First-principles data

- Cs2Sn(OH)6 [R-3]: hybrid DFT (HSE06) theoretical least direct gap 5.67 eV, theoretical band gap with spin-orbit coupling 5.57 eV
- Ba2SrMoO6 [Fm-3m]: hybrid DFT (HSE06) theoretical least direct gap 3.58 eV, density 5.84 g/cm³, energy above competing phases 25 meV/atom
- BiTeI [F-43m]: hybrid DFT (HSE06) theoretical least direct gap 2.35 eV; vs experiment: BiTeI (P-3m1): band gap = 0.38 eV
- paraelectric LiNbO3: hybrid DFT (HSE06) theoretical least direct gap 4.12 eV, density 4.67 g/cm³, energy above competing phases 32 meV/atom; vs experiment: LiNbO3 (R3c): smallest direct gap = 4.3 eV (single crystal, 298 K, direct transition); LiNbO3 (trigonal, R3c): density = 4.64 g/cm³ (X-ray density)
- Mg2CdF6 [P-31m]: hybrid DFT (HSE06) theoretical least direct gap 7.68 eV
- tetragonal TlSe [I4/mcm]: DFT (r2SCAN) theoretical least direct gap 0.97 eV; vs experiment: smallest direct gap = 0.99 eV (in the basal plane, polarised optical measurement)
- OsGaAl [P4/nmm]: hybrid DFT (HSE06) theoretical least direct gap 1.11 eV
- ScOCl [R-3m]: hybrid DFT (HSE06) theoretical least direct gap 5.98 eV
- wurtzite MgS: DFT (PBEsol) theoretical least direct gap 3.31 eV
- Ca3Ga2N4 [C2/c]: r2SCAN+rVV10 theoretical least direct gap 2.56 eV
- BaSe3 [P-42_1m]: hybrid DFT (HSE06) theoretical least direct gap 1.99 eV; vs experiment: smallest direct gap = 1.7 eV (powder, optical absorption edge)
- rhombohedral SrUO4: hybrid DFT (HSE06) theoretical least direct gap 3.90 eV, theoretical band gap with spin-orbit coupling 3.37 eV